First-principles data

compound, symmetry, case, functional, remark, result, experiment
In4TeSeS2, P3m1, -, WC, doubtful: it includes the strain energy of another functional's geometry, "energy of mixing ΔE_mix (reference states: In2SeS and In2TeS, both in space group P3m1) 5.011 meV atom⁻¹", -
Ti4Al2CN, P-3m1, "(10-10) surface, 5.3 Å film", PBE, -, DOS within ~0.2 eV of EF 0.831 states/eV per atom, -
AlN, Fm-3m, "(001) surface, 10.1 Å film", rSCAN, -, electron affinity 1.17 eV, AlN (P63mc): electron affinity = 1.9 eV
trigonal Pt2S3Te, "P3m1, trigonal", "neutral S on the Te site, 24 atoms/cell", PBE+D3(BJ), -, DOS within ~0.4 eV of EF 0.220 states/eV per atom, -
monoclinic HfTiO4 (hafnium titanate), "C2/m, monoclinic", "(100)-oriented surface, thickness t = 5.0 Å", PBE, -, E_vac − E_VBM 5.93 eV, -
bcc niobium metal(111) surface, -, thickness t = 5.6 Å, PBEsol, doubtful: it includes the strain energy of another functional's geometry, surface energy per unit area 2.63 J m⁻², "Nb (Im-3m): mean surface energy = 2.1 J/m² (high temperature, near melting point)"
hexagonal yttrium disilicide, -, -, PBEsol, -, lattice constant a 4.075 Å; c 3.885 Å; density 4.312 g/cm3; mean nearest-neighbour (NN) spacing 2.585 Å; smallest interatomic separation 2.353 Å, "a = 3.85, c = 4.14 Å (AlB2 type), density = 4.265 g/cm³ (hexagonal, X-ray)"
hexagonal MoSeTe, "P63mc, hexagonal", "nanosheet, thickness of 2 layers", PET-OMat-S+D3(BJ) (machine-learned potential), -, energy of cleavage 0.61 J m⁻², -
t-hafnium dioxide, -, -, PBE, -, cell volume per atom 11.4 Å³ per atom, HfO2 (P21/c): volume = 11.53 Å³/atom (diffraction)
trigonal GaAl5N6, "P31m, trigonal", -, PBEsol, -, lattice constant a 5.412 Å; c 5.029 Å; density 3.759 g/cm3; mean nearest-neighbour (NN) spacing 1.896 Å; smallest interatomic separation 1.886 Å, -
monoclinic Al5GaAs6, "Cm, monoclinic", "Pb on the Al site (site 4 of 5), x_Pb = 6.67%", LDA, doubtful, net μ_spin per cell 0.000 μ_B; largest single-site spin moment (m_max) 0.000 μ_B, -
orthorhombic SnSi3(001) surface, "Pmma, orthorhombic", "d_slab = 11.4 Å, hydrogen termination", revPBE, -, E_vac − EF 3.84 eV, -